hexagonal Al₃C₃Sc in P6₃/mmc, hexagonal by LDA => mean atomic volume 11 Å³/atom [measured: volume 11.68 Å³/atom (diffraction)]
tetragonal Ge₃Mo₅ in I4/mcm, tetragonal by PET-OMat-S (machine-learned potential) => mean atomic volume 15 Å³/atom
tetragonal GeO₄Ti in P4̄2₁m, tetragonal by CHGNet 0.3.0+D3(BJ) (machine-learned potential) => mean atomic volume 10 Å³/atom
cubic Ag₃Sn in Fm3̄m, cubic by PET-MAD-S 1.6 (machine-learned potential) => mean atomic volume 19 Å³/atom [measured: Ag3Sn (Pmmn): volume 18.49 Å³/atom (diffraction)]